First-principles data

crystal; space group; theory; average volume per atom [Å^3/atom]; observed
Sr3TeO6 (strontium orthotellurate); P-1; r²SCAN; 14; volume = 14.36 Å³/atom (296 K, diffraction)
Pd2CuZn9; P-1; r²SCAN; 14; -
La12SnGe4S28; P1; r²SCAN; 24; -
SeF; P1; r²SCAN+rVV10; 20; -
Au5Zn4Ga; P4/mmm; r²SCAN; 16; -
FrFe2Te3; Cmcm; r²SCAN+rVV10; 33; -
VNi6Zn5; Cmmm; r²SCAN; 12; -
CuBr (copper(I) bromide); P63/mmc; r²SCAN; 22; CuBr (F-43m): volume = 23.09 Å³/atom (diffraction)
BaCaAg10; Pmmm; r²SCAN; 22; -
Na7U5Si4O24; P-1; r²SCAN+U; 14; -
La2SI2; R-3m; r²SCAN+rVV10; 34; -
Zr2Ni4InAl; P-3m1; r²SCAN; 15; -